Calculated properties

Within DFT (PBEsol), ordered Si₀.₅Sn₀.₅ [Cm, no. 8] (+2% biaxial strain in the (010) plane) is found to have a volume per atom of 27.5 A^3/atom. Within DFT-LDA, Ir2Pd [I4/mmm] is found to have a volume per atom of 13.9 A^3/atom. Hf₃SnO₈ [Pm-3m, no. 221] was studied in DFT (PBEsol), where its volume per atom equals 10.7 A^3/atom. Within MACE-MPA-0 (machine-learned potential), TaW3Si8 [I4/mmm] is found to have a volume per atom of 13.7 A^3/atom. Within r2SCAN meta-GGA, Cd3S2Se [P3m1] is found to have a volume per atom of 26.5 A^3/atom. Mg₃Au [P6₃/mmc, no. 194] (+1.6% biaxial strain in the (0001) plane) was studied in DFT (PBEsol), where its volume per atom equals 20.4 A^3/atom. As measured, unstrained Mg3Au (P63/mmc) has a volume of 19.72 Å³/atom (diffraction). Within PET-MAD-S 1.6 (machine-learned potential), Ti4Co7Ge6 [Im-3m] (-1% uniaxial strain along [111]) is found to have a volume per atom of 12.8 A^3/atom. Within DFT (PBEsol), KBiTi₂O₆ [P4/mmm, no. 123] is found to have a volume per atom of 11.8 A^3/atom.